Compound; Space group; experimental value; Theory; Result
Fe3Al2Si3; P-4n2; Fe3Al2Si3 (P-1): band gap = 0.18 eV (polycrystal, Arrhenius plot of resistivity); DFT-HSE06; calculated least direct gap 1.07 eV
KTa2Co2BiSb2; P3m1, trigonal; -; DFT-HSE06; calculated least direct gap 0.97 eV
orthorhombic perovskite SrHfO3; Pnma, orthorhombic; SrHfO3 (Pnma): band gap = 6.1 eV (film, spectroscopic ellipsometry); DFT-HSE06; "calculated least direct gap 5.86 eV; calculated band gap with spin-orbit coupling 5.75 eV"
As4S4; I-42m, tetragonal; -; DFT-HSE06; calculated least direct gap 2.59 eV
Cd2As3P; C2, monoclinic; -; DFT-HSE06; calculated least direct gap 1.62 eV
Be2AlCN; R3m; -; DFT-HSE06; calculated least direct gap 3.76 eV
Ca2BN2Cl; R-3m; Ca2BN2Cl (Pnma): band gap = 3.99 eV (powder, diffuse reflectance); DFT-HSE06; calculated least direct gap 4.58 eV
schiavinatoite (NbBO4); -; -; DFT-HSE06; "calculated least direct gap 4.27 eV; calculated band gap with spin-orbit coupling 4.24 eV"
RbNaAl2Te4; P4/nbm, tetragonal; -; DFT-HSE06; calculated least direct gap 2.22 eV
LaTa7O19; P-6c2; -; DFT-HSE06; "calculated least direct gap 4.72 eV; calculated band gap with spin-orbit coupling 4.59 eV"
TlPbMn2SeBr5; Amm2, orthorhombic; -; HSEsol; "calculated least direct gap 3.55 eV; density 6.07 g/cm³; energy above competing phases 18 meV/atom"
Be2SiS4; Pmn2_1, orthorhombic; -; DFT-HSE06; calculated least direct gap 4.19 eV